Relaxed structures from a DFT study of Sr on Ge's site in GeO2 (P3121)

They can include metastable forms and reference structures, such as a clean host or a free molecule. Learned potentials proposed many of the starting structures, and made any amorphous part.

A periodic cell (Ge23O48Sr, charge +2, net moment 2 μB), relaxed in DD-RSH-CAM with forces of up to 0.14 eV/Å left:
72
Lattice="-4.9875 -8.6387 0 -9.9751 0 0 0 0 -11.3487" pbc="T T T"
Ge -8.558 -6.227 -11.31
Ge -6.075 -1.958 -11.333
O -4.326 -4.532 -10.983
O -8.972 -4.688 -10.701
O -6.866 -0.449 -10.671
O -1.568 -0.533 -10.58
O -11.347 -3.228 -10.186
O -13.522 -6.861 -10.074
O -8.664 -7.341 -9.995
O -6.177 -2.933 -9.944
Ge -5.171 -4.244 -9.506
Ge -10.052 -4.134 -9.481
Ge -7.717 -8.615 -9.415
O -6.73 -0.362 -9.389
Sr -9.323 -0.286 -9.152
O -10.994 -5.629 -9.078
O -6.119 -5.572 -8.955
O -9.062 -2.645 -8.945
O -3.736 -1.218 -8.847
O -6.579 -8.111 -8.183
O -4.157 -3.871 -8.178
Ge -6.09 -6.565 -7.553
Ge -3.671 -2.353 -7.553
O -9.673 -4.405 -7.53
Ge -10.703 -5.879 -7.42
Ge -8.753 -2.95 -7.254
O -4.463 -6.914 -7.074
O -2.057 -2.514 -7.002
O -7.106 -2.872 -6.865
O -9.53 -6.945 -6.767
O -9.563 -1.729 -6.351
O -11.991 -5.815 -6.324
O -4.63 -1.808 -6.251
O -6.973 -6.002 -6.22
Ge -13.548 -6.217 -5.743
Ge -1.172 -1.914 -5.66
Ge -6.191 -2.071 -5.615
Ge -8.519 -6.276 -5.519
O -4.316 -4.775 -5.188
O -6.826 -0.546 -5.176
O -1.737 -0.404 -5.104
O -9.031 -4.691 -5.04
O -13.569 -7.279 -4.404
O -11.139 -3.011 -4.352
O -8.596 -7.288 -4.159
O -6.219 -3.049 -4.214
Ge -12.654 -8.595 -3.794
Ge -5.223 -4.373 -3.78
Ge -10.101 -4.237 -3.756
Ge -2.672 -0.011 -3.708
O -11.04 -5.604 -3.357
O -6.226 -5.656 -3.253
O -3.747 -1.277 -3.293
O -8.732 -1.154 -3.171
O -11.655 -8.123 -2.469
O -6.676 -8.249 -2.358
O -4.23 -3.895 -2.445
O -9.238 -3.749 -2.361
Ge -11.016 -6.61 -1.971
Ge -3.69 -2.342 -1.953
Ge -6.107 -6.698 -1.892
Ge -8.644 -2.231 -1.837
O -4.461 -6.821 -1.406
O -2.059 -2.488 -1.449
O -9.47 -6.844 -1.279
O -7.03 -2.434 -1.303
O -11.932 -5.827 -0.735
O -4.505 -1.669 -0.581
O -6.936 -6.111 -0.513
O -9.552 -1.69 -0.465
Ge -3.57 -5.934 -0.25
Ge -1.22 -2.031 -0.05

A periodic cell (Ge23O48Sr, charge -1, net moment 1 μB), relaxed in DD-RSH-CAM with forces of up to 0.13 eV/Å left:
72
Lattice="-4.9875 -8.6387 0 -9.9751 0 0 0 0 -11.3487" pbc="T T T"
Ge -8.564 -6.196 -11.269
O -4.253 -4.232 -11.261
Ge -6.146 -1.888 -11.212
O -6.928 -0.48 -10.764
O -1.549 -0.563 -10.672
O -8.993 -4.676 -10.642
O -11.318 -3.308 -10.144
O -8.618 -7.374 -10.015
O -4.197 -6.27 -9.965
O -6.021 -3.019 -9.923
Sr -8.866 -0.058 -9.67
Ge -5.024 -4.446 -9.641
Ge -7.625 -8.637 -9.456
Ge -10.005 -4.145 -9.321
O -11.012 -5.61 -9.032
O -9.2 -2.385 -8.977
O -3.641 -1.233 -8.86
O -6.307 -5.327 -8.795
O -6.516 -8.085 -8.256
O -3.998 -3.963 -8.3
O -11.889 -8.07 -8.079
O -9.321 -4.4 -7.664
Ge -11.043 -6.561 -7.636
Ge -6.116 -6.528 -7.61
Ge -3.593 -2.451 -7.647
Ge -8.698 -2.817 -7.383
O -4.521 -6.885 -7.043
O -7.044 -2.654 -7.011
O -1.994 -2.586 -7.018
O -9.552 -7.047 -6.918
O -11.984 -6 -6.297
O -4.526 -1.889 -6.309
O -7.023 -6.119 -6.212
O -9.487 -1.859 -6.173
Ge -13.571 -6.289 -5.722
Ge -8.634 -6.315 -5.664
Ge -6.122 -2.019 -5.716
Ge -11.117 -2.008 -5.647
O -4.255 -4.812 -5.156
O -6.688 -0.504 -5.145
O -1.727 -0.496 -5.099
O -9.145 -4.8 -5.034
O -13.609 -7.384 -4.394
O -6.229 -3.065 -4.357
O -8.671 -7.37 -4.303
O -11.203 -3.088 -4.318
Ge -5.218 -4.332 -3.816
Ge -7.625 -0.007 -3.785
Ge -2.703 -0.023 -3.758
Ge -10.16 -4.316 -3.735
O -6.227 -5.599 -3.256
O -11.149 -5.61 -3.226
O -8.622 -1.254 -3.157
O -3.726 -1.284 -3.239
O -11.622 -8.156 -2.473
O -4.218 -3.84 -2.522
O -6.696 -8.18 -2.435
O -9.224 -3.813 -2.391
Ge -11.073 -6.656 -1.859
Ge -6.112 -6.657 -1.907
Ge -3.736 -2.33 -1.852
Ge -8.547 -2.34 -1.812
O -4.477 -6.791 -1.393
O -2.093 -2.535 -1.382
O -9.476 -6.779 -1.26
O -6.98 -2.641 -1.236
O -11.992 -5.975 -0.592
O -4.587 -1.555 -0.602
O -6.959 -6.079 -0.532
O -9.551 -1.753 -0.526
Ge -3.667 -5.821 -0.192
Ge -11.159 -2.121 -0.003

A periodic cell (Ge23O48Sr, charge -2), relaxed in DD-RSH-CAM with forces of up to 0.11 eV/Å left:
72
Lattice="-4.9875 -8.6387 0 -9.9751 0 0 0 0 -11.3487" pbc="T T T"
Ge -3.819 -6.017 -11.342
O -6.561 -0.154 -11.293
Ge -10.972 -2.271 -11.18
O -4.325 -4.394 -10.969
O -9.277 -4.971 -10.687
O -1.515 -0.702 -10.73
O -8.46 -7.489 -10.13
O -4.324 -6.935 -10.06
O -6.207 -2.664 -10.118
O -11.305 -3.441 -9.962
Ge -5.284 -4.011 -9.587
Sr -7.954 -0.033 -9.455
Ge -2.437 -0.024 -9.464
Ge -10.28 -4.676 -9.315
O -6.312 -5.251 -8.955
O -11.203 -6.027 -8.791
O -9.35 -1.735 -8.841
O -3.479 -1.204 -8.818
O -6.525 -7.978 -8.185
O -4.301 -3.707 -8.202
O -9.329 -4.277 -7.931
Ge -6.003 -6.413 -7.723
O -11.554 -8.543 -7.6
Ge -8.833 -2.651 -7.561
Ge -3.64 -2.289 -7.519
Ge -11.017 -6.994 -7.33
O -4.402 -6.668 -7.14
O -7.142 -2.636 -7.139
O -9.342 -6.969 -6.931
O -2.123 -2.697 -6.828
O -6.89 -5.933 -6.301
O -4.62 -1.628 -6.283
O -11.886 -6.136 -6.07
O -9.49 -2.14 -6.035
Ge -6.284 -1.833 -5.887
Ge -8.454 -6.254 -5.669
Ge -13.553 -6.24 -5.691
Ge -11.111 -2.154 -5.536
O -4.146 -4.709 -5.172
O -1.559 -0.553 -5.09
O -6.921 -0.473 -5.069
O -9.225 -4.871 -5.019
O -6.213 -2.95 -4.537
O -13.875 -7.368 -4.416
O -8.462 -7.348 -4.338
O -11.251 -3.193 -4.175
Ge -5.199 -4.167 -3.921
Ge -12.898 -8.633 -3.771
Ge -7.495 -8.631 -3.778
Ge -10.189 -4.449 -3.66
O -6.249 -5.427 -3.386
O -3.454 -1.286 -3.212
O -8.878 -1.258 -3.111
O -11.209 -5.66 -3.038
O -4.209 -3.773 -2.571
O -11.887 -8.154 -2.489
O -6.539 -8.065 -2.476
O -9.114 -3.93 -2.422
Ge -6.104 -6.468 -2.029
Ge -8.542 -2.413 -1.865
Ge -3.44 -2.4 -1.897
Ge -11.252 -6.779 -1.701
O -4.485 -6.513 -1.52
O -6.875 -2.539 -1.497
O -9.592 -7 -1.304
O -1.877 -2.735 -1.266
O -7.096 -5.935 -0.732
O -4.333 -1.709 -0.624
O -12.105 -6.02 -0.42
O -9.364 -2.029 -0.401
Ge -6.009 -1.692 -0.224
Ge -8.611 -6.37 -0.052

A periodic cell (Ge23O48Sr, charge -1, net moment 1 μB), relaxed in DD-RSH-CAM with forces of up to 0.15 eV/Å left:
72
Lattice="-4.9875 -8.6387 0 -9.9751 0 0 0 0 -11.3487" pbc="T T T"
Ge -8.579 -6.186 -11.266
O -4.334 -4.239 -11.251
Ge -11.104 -2.111 -11.304
Ge -6.053 -2.075 -11.274
O -6.896 -0.564 -10.828
O -1.528 -0.554 -10.656
O -8.985 -4.675 -10.613
O -8.626 -7.405 -10.054
O -11.294 -3.312 -10.119
O -4.21 -6.253 -9.938
O -6.022 -3.029 -9.881
Ge -5.017 -4.495 -9.594
Ge -2.639 -0.002 -9.457
Ge -10.011 -4.193 -9.271
Sr -13.856 -8.583 -9.245
O -11.008 -5.622 -8.996
O -9.187 -2.37 -8.952
O -3.632 -1.266 -8.9
O -6.331 -5.333 -8.773
O -4.005 -3.965 -8.272
O -11.91 -8.162 -8.161
O -6.538 -8.077 -8.239
Ge -11.132 -6.755 -7.707
Ge -6.174 -6.518 -7.562
O -9.249 -4.409 -7.649
Ge -3.579 -2.444 -7.645
Ge -8.659 -2.821 -7.375
O -9.574 -7.086 -6.967
O -4.565 -6.884 -7.038
O -7.01 -2.665 -6.976
O -1.974 -2.56 -7.032
O -11.967 -6.002 -6.335
O -4.491 -1.859 -6.307
O -7.081 -6.099 -6.185
O -9.466 -1.846 -6.176
Ge -13.534 -6.298 -5.755
Ge -8.724 -6.309 -5.717
Ge -11.1 -1.983 -5.659
Ge -6.088 -1.984 -5.71
O -4.23 -4.824 -5.173
O -6.638 -0.484 -5.094
O -1.708 -0.462 -5.128
O -9.204 -4.801 -5.042
O -13.607 -7.384 -4.408
O -8.712 -7.356 -4.33
O -11.212 -3.041 -4.309
O -6.162 -3.03 -4.343
Ge -12.613 -8.632 -3.78
Ge -7.691 -8.616 -3.807
Ge -5.172 -4.322 -3.833
Ge -10.203 -4.308 -3.749
O -3.687 -1.265 -3.259
O -11.215 -5.574 -3.208
O -6.214 -5.551 -3.248
O -8.623 -1.255 -3.171
O -6.714 -8.142 -2.467
O -4.163 -3.835 -2.531
O -11.675 -8.135 -2.421
O -9.239 -3.825 -2.409
Ge -6.129 -6.63 -1.919
Ge -3.648 -2.322 -1.899
Ge -11.109 -6.62 -1.849
Ge -8.582 -2.347 -1.842
O -4.499 -6.778 -1.392
O -2.037 -2.521 -1.352
O -9.512 -6.749 -1.257
O -6.996 -2.63 -1.266
O -12.029 -5.983 -0.555
O -4.563 -1.588 -0.643
O -6.981 -6.051 -0.548
O -9.51 -1.751 -0.523
Ge -3.707 -5.82 -0.183
